DFT results

Compound, Space group, System, Theory, Remark, Result, expt.
Mo5B6, Cmmm, +3% biaxial strain in the (010) plane, PBEsol, -, volume 10.1 Å³ per atom, -
27R-SiC, -, +3% biaxial strain parallel to (0001), r2SCAN, -, calculated band gap 2.20 eV, "unstrained SiC (6H, P63mc): band gap 3.02 eV (298 K)"
ordered In0.5Al0.5N, "P-6m2, #187", -, PBEsol, -, lowest optical phonon at the zone centre (negative if imaginary) -325.8 cm⁻¹, -
Ge1 N2 Zn1, "R3m, #160", -, HSEsol, -, calculated smallest direct gap 0.479 eV, "Ge1 N2 Zn1 (Pna21): band gap 3.2 eV (powder, diffuse reflectance at room temperature)"
Ga2SbAs, P3m1, +1% biaxial strain in the (0001) plane, PET-MAD-S 1.6 (machine-learned potential), -, "energy relative to the unstrained cell 1.950 meV/atom; mean in-plane stress, positive in tension 1.223 GPa", -
La1 Na1 O6 Zr2, "Cm, #8", -, LDA, -, hole mass (harmonic mean over directions) 1.426 m_e; energy relative to the Amm2 structure -0.07 meV/atom, -
ordered Ge0.5Si0.5O2, "Cmmm, #65", -1.5% biaxial strain parallel to (001), PET-OMat-S (machine-learned potential), -, volume 8.7 Å³ per atom, -
Bi2 Fe1 O6 Ru1, "R3, #146", -, PET-OMat-S (machine-learned potential), -, shear modulus (Hill average) 33.03 GPa; Young's modulus (Hill average) 89.59 GPa; elastic constant C11 186.8 GPa; elastic constant C12 127.0 GPa; elastic constant C13 70.57 GPa; elastic constant C33 104.3 GPa, -
MgZnSSe, P3m1, -, PBEsol, -, hole mass (harmonic mean over directions) 0.399 m_e, -
ordered ZrS1.5Se0.5, "P3m1, #156", -, PBE+D3(BJ), -, volume 22.6 Å³ per atom, -
Pt5InAs, P4/mmm, -, PBE, -, density of states within about 0.2 eV of the Fermi level 0.184 states/eV per atom, -
Cd3SeTe2, Imm2, -, PET-OMat-S+D3(BJ) (machine-learned potential), -, volume 32.6 Å³ per atom, -
RbCd4As3, R-3m, +1% biaxial strain in the (0001) plane, LDA, -, "energy relative to the unstrained cell 1.663 meV/atom; mean in-plane stress, positive in tension 1.020 GPa", -
Al1 N2 P1, "C2/m, #12", -, LDA, without LO-TO splitting, highest zone-center phonon frequency 980 cm⁻¹, -
Si2 Sn1, "Fm-3m, #225", -, PBEsol, -, density 4.292 g/cm³; mean distance to the nearest neighbour 2.801 Å; lattice constant a 6.468 Å; shortest distance from Sn to another atom 2.801 Å, -
trigonal Mg3As2, -, -, PBEsol, -, lowest optical phonon at the zone centre (negative if imaginary) 109.4 cm⁻¹, -